Simulation summary

formula; space group; system; theory; remark; result; measured
BaBF5; Pmn21, orthorhombic; -; DFT (r2SCAN); -; formation energy -3.6 eV/atom; -
TiS3; P21/m; (001) surface; r²SCAN+D4; -; ionisation energy 5.6 eV; -
wurtzite zinc(II) oxide; P63mc, hexagonal; -; DFT (r2SCAN); -; computed Eg^dir 1.24 eV; band gap = 3.37 eV (powder, 10 K, photoluminescence)
BiTaO4; P-1; -; DFT (r2SCAN); -; high-frequency dielectric constant ε∞ (r2SCAN) 5.57; -
yttria; R-3c, rhombohedral; -; hybrid DFT (HSE06); -; κph at 300 K along the most thermally conductive direction, from the BTE at the HSE06 level 13.00 W/(m K); -
Sc2Ti2O7; P-1; -; r²SCANh; -; "computed Eg^dir 4.21 eV; crystallographic density Dx 4.05 g cm⁻³; decomposition energy ΔEd (compound minus competing phases) 36 meV/atom"; -
MnGa2S4; I-4; -; Boltzmann equation in r²SCAN+rVV10; -; "proportion of κL due to wave-like phonon tunnelling at 300 K (Boltzmann equation, r2SCAN) 0.68 %; mean phonon Γ/ω at 300 K (r2SCAN BTE) 0.92 %"; -
Nb2Sr4O9; P-3c1, trigonal; -; DFT (r2SCAN); -; mean atomic volume 15 Å³/atom; -
Y2Ga; Pnma; (011) surface; r²SCAN+rVV10; -; surface energy γ 1.4 J m⁻²; -
cubic perovskite rubidium magnesium fluoride; -; -; rev-vdW-DF2; -; formation energy -3.4 eV/atom; -
SnCd2SiP4; I-4, tetragonal; -; hybrid DFT (HSE06); -; computed Eg^dir 2.04 eV; -
SnV3O9; P-1; temperature: 300; hybrid DFT (HSE06); -; "proportion of heat-carrying phonon scattering due to 4-phonon interactions at 300 K (Peierls-Boltzmann equation, HSE06 hybrid functional) 25.5 %; phonon mean free path at 50% cumulative lattice thermal conductivity at 300 K (BTE, HSE06) 39.2 nm"; -
AlNbTiC; P63mc, hexagonal; gap: HSE06; r²SCAN, with independent particles; -; "film thickness required to reach an optical density of 3 at 193 nm 42 nm; optical constant n of the film at a wavelength of 193 nm 1.90; extinction coefficient k of the film at 193 nm 2.49"; -
Sr2OTe; P4/nmm, tetragonal; temperature: 300; hybrid DFT (HSE06); -; "κph at 300 K along the most thermally conductive direction, from the BTE at the HSE06 level 3.93 W/(m K); isotopically pure mean κL at 300 K (HSE06, BTE) 3.57 W/(m K); proportion of heat-carrying phonon scattering due to 4-phonon interactions at 300 K (Peierls-Boltzmann equation, HSE06 hybrid functional) 15.4 %; phonon mean free path at 50% cumulative lattice thermal conductivity at 300 K (BTE, HSE06) 12.8 nm; 300 K lattice thermal conductivity (LTC) along a from the Peierls–Boltzmann equation using HSE06 3.93 W/(m K); lattice thermal conductivity κb at 300 K from HSE06 BTE calculations 3.93 W/(m K)"; -
(10-11) MgBi3O6 surface; R-3, rhombohedral; -; DFT (r2SCAN); perhaps lowered by a distortion; surface energy γ 0.3 J m⁻²; -
barium tetragermanate-type BaSi4O9; P321, trigonal; -; hybrid DFT (HSE06); -; "phonon mean free path at 50% cumulative lattice thermal conductivity at 300 K (BTE, HSE06) 16.8 nm; proportion of heat-carrying phonon scattering due to 4-phonon interactions at 300 K (Peierls-Boltzmann equation, HSE06 hybrid functional) 6.5 %"; -
ordered AlAs0.5P0.5; P-4m2, tetragonal; -; DFT (r2SCAN); -; "κL along a at 300 K (BTE, r2SCAN) 69.50 W/(m K); phonon thermal conductivity along b at 300 K from r²SCAN Boltzmann transport calculations 69.50 W/(m K); phonon thermal conductivity along the c axis at 300 K from r2SCAN Boltzmann transport calculations 54.16 W/(m K); phonon mean free path at 50% cumulative lattice thermal conductivity at 300 K (BTE, r2SCAN) 437.4 nm; Tr(κL)/3 of the isotopically pure material at 300 K (BTE, r2SCAN functional) 64.38 W/(m K); fractional four-phonon contribution to the inverse lifetime of heat-carrying phonons at 300 K from Boltzmann transport theory at the r2SCAN level 7.6 %"; -
vanadium monoxide; Pmmn, orthorhombic; -; harmonic phonons in HSE06 (as a correction to r²SCAN's, with PBEsol+U's Born charges); -; "HSE06-calculated single-axis √⟨u²⟩ of O at T = 298 K 0.067 Å; HSE06 oxygen phonon band center 440 cm^-1"; -
Cd2OTe; I-42d, tetragonal; -; HSE06+D3; -; mean atomic volume 23 Å³/atom; -
Cd4ZnSe5; R3m; -; r²SCAN+rVV10; -; lattice contribution to the thermal conductivity at 300 K, maximized over direction (Boltzmann equation, r2SCAN functional) 4.10 W/(m K); -
HgNa2SiSe4; I-4, tetragonal; -; r²SCANh; -; formation energy -0.8 eV/atom; -
InZnAgS3; Cm, monoclinic; -; r²SCAN+rVV10; -; mean atomic volume 22 Å³/atom; -
VCrMgO4; Imma, orthorhombic; -; hybrid DFT (HSE06); -; computed Eg^dir 3.00 eV; -
ZnHoCsTe3; Cmcm, orthorhombic; -; DFT (r2SCAN); -; "κL along a at 300 K (BTE, r2SCAN) 1.50 W/(m K); phonon thermal conductivity along b at 300 K from r²SCAN Boltzmann transport calculations 0.35 W/(m K); phonon thermal conductivity along the c axis at 300 K from r2SCAN Boltzmann transport calculations 0.85 W/(m K); phonon mean free path at 50% cumulative lattice thermal conductivity at 300 K (BTE, r2SCAN) 12.2 nm; Tr(κL)/3 of the isotopically pure material at 300 K (BTE, r2SCAN functional) 0.91 W/(m K); fractional four-phonon contribution to the inverse lifetime of heat-carrying phonons at 300 K from Boltzmann transport theory at the r2SCAN level 14.3 %"; -
Zr3Ge2; P4/mbm, tetragonal; -; DFT (r2SCAN); -; compression modulus 130 GPa; -
Rh2BaSi9; C2/c, monoclinic; -; HSEsol; -; mean atomic volume 17 Å³/atom; -
cadmium tetraphosphide; P21/c, monoclinic; -; hybrid DFT (HSE06); -; computed Eg^dir 1.12 eV; band gap = 1.0 eV (monoclinic)
In4CuAg3Te8; P-4, tetragonal; -; AMSET without the carriers' screening of phonons (r²SCAN's bands fitted to HSE06's, with spin-orbit coupling); -; "polar optical phonon (POP) fraction of intrinsic electron scattering at 300 K 96 %; best-to-worst-axis S²σ ratio at 300 K from AMSET, at the electron concentration that maximizes the best-axis S²σ 1.1; AMSET-calculated best-axis power factor (PF) at 300 K, maximized over electron concentration 5.8 μW/(cm K²); AMSET n-type conductivity at 300 K for n = 10¹⁹ cm⁻³ 928 S/cm; AMSET-calculated mobility at 300 K for an electron concentration of 10¹⁹ cm⁻³ 579 cm²/Vs"; -
(11-23) PdGeF6 surface; R-3, rhombohedral; -; DFT (r2SCAN); -; surface energy γ 0.6 J m⁻²; -
Ti3CoSe6; R-3, rhombohedral; -; DFT (r2SCAN); -; "crystallographic density Dx 5.65 g cm⁻³; decomposition energy ΔEd (compound minus competing phases) 6 meV/atom; atomisation energy per atom 4.55 eV/atom; density of states at the Fermi level 0.43 per eV per atom"; -
(110) CrAlO3 surface; C2/c, monoclinic; -; r²SCAN+U; -; ionisation energy 5.6 eV; -
AuAsO4; C2/c, monoclinic; -; DFT (r2SCAN); -; "κL along a at 300 K (BTE, r2SCAN) 11.29 W/(m K); phonon thermal conductivity along b at 300 K from r²SCAN Boltzmann transport calculations 3.92 W/(m K); phonon thermal conductivity along the c axis at 300 K from r2SCAN Boltzmann transport calculations 10.34 W/(m K); phonon mean free path at 50% cumulative lattice thermal conductivity at 300 K (BTE, r2SCAN) 40.3 nm; Tr(κL)/3 of the isotopically pure material at 300 K (BTE, r2SCAN functional) 8.42 W/(m K); fractional four-phonon contribution to the inverse lifetime of heat-carrying phonons at 300 K from Boltzmann transport theory at the r2SCAN level 28.0 %"; -